formula & symmetry & case & expt. & functional & remark & result \\
\hline
SrZnAlSi2 (strontium zinc aluminum silicide) & P3m1, no. 156 & (11-20) surface plane, 8.3 Å film & - & DFT-r2SCAN & - & electron work function 4.06 eV \\
germanium-IV & - & - & Ge (Fd-3m): volume 22.63 Å³/atom (298 K, diffraction) & DFT-r2SCAN & - & mean atomic volume 21.1 A^3/atom \\
Ni2GeSi & Pmc21, no. 26 & (0 1 0) surface plane, 11.5 Å film & - & DFT-PBE & - & E_surf 1.93 J/m2 \\
YSc4N5 (yttrium scandium nitride) & R-3m, no. 166 & silicon replacing nitrogen (site 2 of 3), 1 in 15 & - & MACE-MPA-0 (machine-learned potential) & - & energy of substitution 5.11 eV \\
Hf3TaWC5 (hafnium tantalum tungsten carbide) & Imm2, no. 44 & - & - & DFT-PBEsol & - & mean separation ⟨d⟩ between hafnium and its 6 closest neighbors 2.267 Å \\
RbYCdN2 & Pmm2 & In substituting for Cd, 1 in 6 & - & DFT-PBEsol & - & lattice parameter a 4.186 Å; length of lattice vector b 4.182 Å; cell parameter along the c axis 6.671 Å; average of the 4 shortest interatomic distances from the doping site 2.232 Å; ΔV/V (per-atom volumes) 1.986 % \\
TiW2 intermetallic & Fmmm, no. 69 & (1 0 0) surface plane, 6.3 Å film & - & DFT-PBE & - & average DOS within approximately ±0.2 eV of the Fermi level 1.316 states/eV per atom \\
Cd2ZnTe3 & Imm2 & (100) surface, 4.5 Å film & - & DFT-r2SCAN & - & nearest-neighbor distance averaged over all atoms 2.642 Å; distance between the top and bottom atomic planes of the slab 2.723 Å; shortest interatomic distance 2.564 Å \\
Ti2CN & P-1, no. 2 & neutral carbon-site vacancy, 32-atom cell, from the pure elements & - & DFT-PBEsol & - & formation enthalpy 0.69 eV \\
InAlPSb & R3m, no. 160 & neutral phosphorus-site vacancy, 28-atom cell, from the pure elements & - & WC & doubtful: it includes the strain energy of another functional's geometry & formation enthalpy 2.67 eV \\
Ru2NiCu & R-3m & - & - & DFT-PBE & - & mean atomic volume 12.8 A^3/atom \\
In4N3P & P-43m & neutral P interstitial, 32-atom cell & - & DFT-r2SCAN & - & largest host-atom relaxation distance 1.160 Å \\
KSbO3 & R-3 & - & - & RPBE & - & E_form -1.44 eV/atom \\
zincblende SiGe & - & - & Si0.5Ge0.5 (alloy, amorphous): optical gap 1.45 eV (film, hydrogenated a-Si,Ge:H, about 50 at.% Ge, glow discharge, Tauc plot) & GW (G0W0@PBE) & - & calculated energy gap 1.01 eV \\
CoPdNi intermetallic & P-3m1, no. 164 & - & - & PET-OMat-S (machine-learned potential) & - & second-order elastic constant C44 67.23 GPa; Poisson's ratio (Voigt–Reuss–Hill average) 0.309 \\
PtCoCu4Ni2 intermetallic & P4/mmm, no. 123 & - & - & r²SCAN+rVV10 & - & magnetic moment 0.37 μ_B/atom \\
Li8SeS3 & Pm-3m, no. 221 & neutral sulfur-site vacancy, 48-atom cell & - & DFT-PBE & - & avg. 1NN radial relaxation around the defect (+ outward, − inward) 0.017 Å; largest host-atom relaxation distance 0.019 Å \\
LuTiO3Cl & C2/m & - & - & DFT-PBE & - & mean atomic volume 14.7 A^3/atom \\
CoCuAl2 intermetallic & P4/mmm, no. 123 & (1 1 0) surface plane, 4.0 Å film & - & DFT (LDA) & - & magnetic moment 0.08 μ_B/atom \\
B20 RhSi & P213 & (001) surface, 7.1 Å film & - & CHGNet 0.3.0+D3(BJ) (machine-learned potential) & - & E_surf 1.27 J/m2 \\
TiSi3O8 & Cmmm & neutral O vacancy (site 3 of 3), 24-atom cell, from the pure elements & - & DFT-PBEsol & - & formation enthalpy 6.15 eV \\
Fe2STe & - & isolated sheet & - & DFT-PBE & doubtful & electron work function 4.85 eV \\
antifluorite lithium telluride & - & (1 1 1) surface plane, 11.2 Å film & - & HSE06@PBE & - & ionisation energy 4.97 eV \\
AuLiGa intermetallic & F-43m, no. 216 & copper replacing lithium, 6.25% Cu & - & DFT-PBEsol & - & average DOS within approximately ±0.4 eV of the Fermi level 0.420 states/eV per atom \\
Al4P3As & R3m, no. 160 & - & - & DFT-r2SCAN & - & lattice parameter a 3.906 Å; cell parameter along the c axis 38.25 Å \\
W3MoS8 (tungsten molybdenum sulfide) & Pmm2, no. 25 & neutral sulfur-on-tungsten antisite defect (site 2 of 3), 24-atom cell, from the pure elements & - & DFT (LDA) & doubtful: it includes the strain energy of another functional's geometry & formation enthalpy 5.59 eV \\
CuPt-ordered InAlP2 & - & (11-20) surface plane, 8.0 Å film & - & DFT-PBEsol & - & nearest-neighbor distance averaged over all atoms 2.388 Å; distance between the top and bottom atomic planes of the slab 6.761 Å; shortest interatomic distance 2.334 Å \\
SnGeSe3S & - & isolated sheet & - & DFT-PBEsol & - & ionisation energy 5.88 eV \\
barium hydride chloride & - & (100) thin film, about 9 Å thick & - & DFT-r2SCAN & - & calculated smallest direct gap 4.095 eV \\
In4AsN3 & P-43m & neutral F interstitial, 32-atom cell, from the pure elements & - & revPBE & doubtful: it includes the strain energy of another functional's geometry & formation enthalpy -1.60 eV \\
Sc5InN6 (scandium indium nitride) & C2/m, no. 12 & - & - & DFT-PBEsol & - & calculated widest gap in the density of states around E_F 0.431 eV; calculated electronic gap between occupied and empty levels 0.431 eV \\
arsenic telluride & C2/m, no. 12 & - & band gap 1.0 eV (monoclinic, 0 K) & r²SCAN+D3(BJ)-ATM & - & calculated energy gap 0.19 eV \\